| Formula | Space group | Case | measured | Functional | Calculated energy band gap [eV] |
|---|---|---|---|---|---|
| HfFe$_2$Al | P4/mmm, tetragonal | P4/mmm-ordered, unlike-pair fraction 67% | - | PBEsol+DMFT | 0.0 |
| In$_2$GaAlN$_4$ | Amm2, orthorhombic | uniaxial strain ε = +0.5% along [100] | - | HSE06 | 1.9 |
| Ni8Zn | I4/mmm | +2% uniaxial strain along [110], other dimensions held | - | PBEsol | 0.0 |
| SnSi$_7$C$_3$Ge$_5$ | R3m, rhombohedral | - | - | LDA | 0.0 |
| Mn$_2$FeCoNi$_2$ | P3m1, trigonal | sheared by +3% between the [11$\bar{2}$0] and [1$\bar{1}$00] axes | - | PBEsol | 0.0 |
| CdIrNiGa | F$\bar{4}$3m, cubic | - | - | r²SCAN-L | 0.0 |
| Pt$_3$Pd$_2$In | Fddd, orthorhombic | under biaxial strain of -2% in the (001) plane | - | TASK | 0.0 |
| ordered Zn$_{0.5}$Mg$_{0.5}$Se | Cm, monoclinic | Pm atomic arrangement | - | HSE06 | 2.7 |
| Ca$_2$Ag$_2$ZrSe$_4$S | Cm, monoclinic | - | - | HSE06 | 1.1 |
| kesterite Cu2ZnGeS4 | I-4 | - | band gap = 2.07 eV (300 K, optical transmission) | revM06 | 3.6 |
| Hg$_4$PbTe$_5$ | R$\bar{3}$m, rhombohedral | - | - | HISS | 0.0 |
| cubic double perovskite strontium aluminum tantalate | - | - | - | r2SCAN | 4.1 |
| Mg$_2$Hg$_5$Se$_2$Te$_5$ | R3m, rhombohedral | - | - | PBEsol | 0.0 |
| Ag$_3$CoCu$_6$Al$_2$ | Cm, monoclinic | in the Ru$_3$CoCu$_6$Al$_2$ lattice | - | PBEsol | 0.0 |
| Cs$_3$TlF$_6$ | I4/mmm, tetragonal | - | - | r2SCAN | 3.8 |
| Ba$_3$ZrTi$_2$O$_9$ | Amm2, orthorhombic | (001)-plane biaxial strain: +1%, cell clamped out of plane | - | GW (G0W0@r²SCAN) | 3.6 |
| TlPbBr$_3$ | Pnma, orthorhombic | - | - | PBEsol | 2.2 |
| AgI$_4$ | C2/m, monoclinic | - | - | LDA | 0.0 |
| C$_4$H$_9$NO$_2$Te | P$\bar{1}$, triclinic | - | - | LDA | 2.7 |
| InGaS$_3$ | P6$_1$, hexagonal | - | band gap = 2.73 eV (imaging spectroscopic ellipsometry) | HSE06 | 3.3 |
| Zr$_4$Ir$_4$Si$_3$Ge | Pm, monoclinic | -4.5% uniaxial deformation along [100], cell otherwise fixed | - | HSE06 | 0.0 |
| BaCu$_2$O$_2$ | I4$_1$/amd, tetragonal | (110)-plane biaxial strain: +3%, cell clamped out of plane | - | LDA | 1.5 |
| MgAg2SnTe4 | Fmm2 | - | - | PBE0-1/3 | 2.0 |
| Sn3Si3N8 | C2 | +1% uniaxial strain along [001] | - | evGW0@r²SCAN | 3.0 |